Computed values

Compound	Symmetry	Theory	Average volume per atom [Å3/atom]	experiment
B1 HfN	-	LDA	11	volume 11.53 Å³/atom (diffraction)
Cu	-	EAM (force field)	12	volume 11.81 Å³/atom (diffraction)
zinc tin oxide (ZnSnO3)	C2/m	PBE+D3	13	-
SnGeSi2O8	C2	LDA	14	-
Ag	R-3m	r²SCAN	17	Ag (Fm-3m): volume 17.06 Å³/atom (diffraction)
NiPt2Pd3Si2Ge	Pm	r²SCAN	14	-
TiAg3 intermetallic	Imm2	PET-MAD-S 1.6 (machine-learned potential)	17	-
niobium tantalum carbide (Nb4Ta2C3)	C2/m	GGA-PBE	14	-
Hf4AgZnGa6 intermetallic	C2/m	GGA-PBE	17	-
HgGa2Te4	I-42m	PET-OMAD-S (machine-learned potential)	31	-
titanium niobium nitride (TiNb2N3)	Cmcm	r²SCAN	10	-
NiCu	C2/m	GGA-PBEsol	11	-